Calculated properties

PW91 gives an isolated sheet of ZnGeI4 (remark: doubtful: it includes the strain energy of another functional's geometry) a formation energy of -0.53 eV per atom. DFT-PBE predicts that cubic GeS [F-43m] (remark: doubtful: it includes the strain energy of another functional's geometry) has an energy relative to the rocksalt structure of 242.2 meV/atom. PET-OMAD-S (machine-learned potential) gives trigonal CSi2 [P3m1] a volume of 12.9 Å³ per atom. PW91 gives an isolated sheet of ordered Sn0.5Ge0.5Se (remark: doubtful) an electron affinity of 3.77 eV. PET-OMat-S (machine-learned potential) predicts that tetragonal Al3Co3TaTi [P-4m2] has a formation energy of -0.27 eV per atom. optB88-vdW predicts that orthorhombic ZnMg5O6 [Cmmm] (P = 5 GPa) has a calculated smallest direct gap of 3.903 eV. LDA+SOC gives trigonal ordered In0.25Ga0.75Se0.75S0.25 [P3m1] (P = 1 GPa) a hole mass (harmonic mean over directions) of 0.191 m_e. SevenNet-l3i5 (machine-learned potential) predicts that argutite (GeO2) (uniaxially strained by +1.6% along [100], zero transverse strain) (remark: without LO-TO splitting) has a highest zone-center phonon frequency of 775 cm⁻¹. As measured, unstrained GeO2 (rutile-type, P42/mnm) has a highest zone-centre phonon of 873 cm⁻¹ (300 K, micro-Raman spectroscopy). DFT-r2SCAN gives Pb4Zr2Sb2O13 [Imm2] (-1.2% uniaxial strain along [100]) a longest distance from O to its first shell of neighbours of 2.324 Å and a mean transverse strain of 0.342 %. PBE+D3(BJ) gives orthorhombic ordered ZnSe0.5Te0.5 [Pmc2_1] an energy relative to the P3m1 order of -13.06 meV/atom. DFT-r2SCAN gives tetragonal AlNaSi [P4/nmm] ((110) plane strained biaxially by +1%) a density of states within about 0.2 eV of the Fermi level of 0.097 states/eV per atom, an energy relative to the unstrained cell of 0.953 meV/atom and a mean in-plane stress, positive in tension of 0.721 GPa. DFT (LDA) predicts that tetragonal ZrPbO2Se [P4/mmm] has a lowest optical phonon at the zone centre (negative if imaginary) of -191.5 cm⁻¹. PBE+D3(BJ) predicts that trigonal GeHg2SnO5 [P3m1] (P = 1.5 GPa) has a density of states within about 0.2 eV of the Fermi level of 0.192 states/eV per atom. GW (G0W0 from PBEsol) predicts that MgCdZn2O4 [Pm] has a calculated band gap of 1.72 eV. Stillinger-Weber (force field) predicts that zinc-blende ZnS [F-43m] (-0.75% uniaxial strain along [111]) has a volume of 19.7 Å³ per atom. Experiment gives unstrained ZnS (F-43m) a volume of 19.84 Å³/atom (diffraction). DFT-PBE predicts that hexagonal TaScN2 [P6_3/mmc] has a lattice constant a of 3.072 Å, a lattice constant c of 10.61 Å, a density of 9.727 g/cm³, a mean distance to the nearest neighbour of 2.212 Å, a shortest distance from Sc to its first shell of neighbours of 2.210 Å and a longest distance from Sc to its first shell of neighbours of 2.210 Å. Measurements on TaScN2 (P63/mmc) find a = 3.053, c = 10.569 Å (ScMN2-type (inverse MAX phase), powder X-ray diffraction).